Computed values

beta-Si3N4 (space group P63/m), (0001) surface, 7.3 Å film by PBE+D3 -> ionization potential 5.76 eV
rutile-type SiO2, (001) facet, slab thickness = 5.3 Å by LDA -> ionization potential 8.19 eV [experiment: SiO2 (amorphous): ionisation energy 9.4 eV]
zinc-blende ZnSe (space group F-43m), (110) surface, 8.0 Å film by PBE0@PBE -> ionization potential 6.78 eV [experiment: ionisation energy 6.82 eV ((110) face)]
Zr3TiS8, sheet by SCAN -> ionization potential 6.67 eV
2H-WSSe, free-standing 2D crystal, 3 layers thick by r²SCAN (remark: doubtful) -> ionization potential 3.83 eV
Bi2As2Se3Te3, free-standing 2D crystal by PBE (remark: doubtful) -> ionization potential 5.59 eV
InGaZnO4 (space group #160), (11-20) facet, slab thickness = 5.0 Å by PBEsol -> ionization potential 5.86 eV
Al2GeSiO7 (space group #8), (010) facet, slab thickness = 3.9 Å by PBEsol -> ionization potential 5.73 eV
Ga2Al3P4As (space group #8), (010) facet, slab thickness = 3.9 Å by revPBE -> ionization potential 5.59 eV
InAlO3 (space group #12), (100) facet, slab thickness = 18.9 Å by WC -> ionization potential 6.73 eV
MgTe, slab model of the (11-20) surface, about 9 Å thick, with selenium in place of the outermost tellurium by HSE06 -> ionization potential 6.66 eV
CdMgSSe (space group #160), (11-20) facet, slab thickness = 8.4 Å by PBE -> ionization potential 6.17 eV